DFT results

YSc4InN6 (#12), under biaxial strain of +2.4% in the (001) plane by r2SCAN => reciprocal of the direction-averaged inverse hole effective mass 0.485 m_0, direction-averaged in-plane stress σ_ip (positive for tension) 9.928 GPa
Fe2CoNi (#123), -0.5% uniaxial deformation along [001] by LAK => density of states N(E) averaged over approximately E_F ± 0.2 eV 0.879 states/eV per atom, mean magnitude of the group velocity on the Fermi surface 3.364 10⁵ m/s, spin polarisation of the electronic states near the Fermi level -70.89 %, maximum local spin moment 3.022 μ_B
YIn2AlN4 (#139) by r2SCAN => V/N 12.2 Å³ per atom
WMo3Ru12 (#25), -2% uniaxial deformation along [001] by PBEsol (remark: doubtful) => strain energy per atom 7.798 meV per atom
In4GaPAs4 (#160), uniaxial [0001] strain of +2.4%, laterally clamped by optB88-vdW => theoretical energy band gap 0.00 eV
ZrS2 (#164), under biaxial strain of -0.75% in the (0001) plane by LDA => theoretical minimum vertical band gap 1.342 eV
CdHgSe2 (#160) by PBE+D3(BJ) => formation energy from the elements -0.35 eV per atom
CsCl-type ErZn by PBEsol (remark: doubtful) => density of states N(E) averaged over approximately E_F ± 0.2 eV 7.970 states/eV per atom, mean magnitude of the group velocity on the Fermi surface 0.476 10⁵ m/s, spin polarisation of the electronic states near the Fermi level -92.26 %
LiInTe2 (#156) by MACE-MPA-0 (machine-learned potential) => wavenumber of the lowest-lying optical phonon at the Brillouin zone centre (negative if imaginary) 39.10 1/cm
Pb2HfTiO6 (Pmm2), -0.8% biaxial strain in the (001) plane by r2SCANh (remark: doubtful: the k-points may have missed a band edge, or a crossing of bands) => theoretical minimum vertical band gap 3.534 eV
PbSe, sheet by rVV10 => electron affinity (EA) 3.43 eV
TaNbW2Mo2 (Amm2), -1% uniaxial strain along [010] by PBEsol => density of states N(E) averaged over approximately E_F ± 0.2 eV 0.475 states/eV per atom, strain energy per atom 1.577 meV per atom, σ_uniaxial (tensile > 0) -2.950 GPa
Cr2SiO4 (Fddd), +3% uniaxial strain along [001] by SevenNet-l3i5 (machine-learned potential) => strain energy per atom 7.731 meV per atom, σ_uniaxial (tensile > 0) 7.009 GPa
Eu3STe2 (#164) by r2SCAN => net magnetization 3.50 μ_B/atom
Ta6NbC7 (#71), under biaxial strain of +1% in the (001) plane by LDA => theoretical energy band gap 0.00 eV
TaSbO5 (Cmcm), at 3 GPa by HSE06@PBE => theoretical minimum vertical band gap 3.229 eV
HfMoWTiO8 (#6) by AM05 => density of states N(E) averaged over approximately E_F ± 0.4 eV 0.500 states/eV per atom, spin polarisation of the electronic states near the Fermi level 13.56 %, maximum local spin moment 0.900 μ_B
fluorite-type CoSi2 (#225), -1% uniaxial deformation along [111] by SevenNet-0 (machine-learned potential) (remark: without LO-TO splitting) => highest Γ-point phonon frequency 321 1/cm
WSeO6 (#35), keeping the WMoO6 lattice by r2SCAN (remark: doubtful: the gap is so narrow that the bands may be crossed or inverted) => theoretical energy band gap 0.05 eV
NaBiZr2O6 (Amm2) by r2SCAN => theoretical minimum vertical band gap 4.229 eV
CdSnS3 (#160), -3% uniaxial deformation along [1-100] by PBE+D3(BJ) => unit-cell parameter a 3.771 Å, unit-cell edge length c 25.64 Å, ρ_calc 5.056 g cm⁻³, average nearest-neighbor distance 2.542 Å, shortest bond length from S to its first coordination sphere 2.454 Å, avg. transverse strain ε_T 1.343 %
RbScCuN2 (#115), applied [100]–[001] shear of +5.4% by PBE => net magnetization 0.13 μ_B/atom
HfZrTi2O8 (#21) by PBE (remark: doubtful) => reciprocal of the direction-averaged inverse hole effective mass 2.728 m_0
Sn3C2Ge (#36) by PBE => V/N 20.5 Å³ per atom
Cs4N3Cl3 (#8) by PBEsol => formation energy from the elements -0.92 eV per atom
Sc3AlO6 (#8) by PW91 (remark: doubtful: it includes the strain energy of another functional's geometry) => formation energy from the elements -3.37 eV per atom
AlAs by PET-OMat-S (machine-learned potential) => V/N 23.6 Å³ per atom [expt.: volume 22.67 Å³/atom (diffraction)]
Ga4P2AsSb (#160) by PBE (remark: without LO-TO splitting) => highest Γ-point phonon frequency 344 1/cm
GaAlSe3 (R-3c) by PBEsol => ρ_calc 5.143 g cm⁻³, average nearest-neighbor distance 2.396 Å, unit-cell parameter a 6.480 Å, unit-cell edge length c 17.77 Å, average of the 3 shortest interatomic distances from the Ga site 2.359 Å
Ga5N2P2As (#160), uniaxial [0001] strain of +2%, laterally clamped by PBE => average nearest-neighbor distance 2.165 Å, shortest bond length from Ga to its first coordination sphere 1.965 Å, distance from Ga to its farthest first-shell neighbor 2.512 Å
ZnCd (#227) by PET-OMat-S (machine-learned potential) (remark: without LO-TO splitting) => highest Γ-point phonon frequency 110 1/cm
W2TiVO8 (Pmmm), +1.5% biaxial strain in the (001) plane by PBE (remark: doubtful) => density of states N(E) averaged over approximately E_F ± 0.4 eV 0.646 states/eV per atom, strain energy per atom 8.735 meV per atom, direction-averaged in-plane stress σ_ip (positive for tension) 8.455 GPa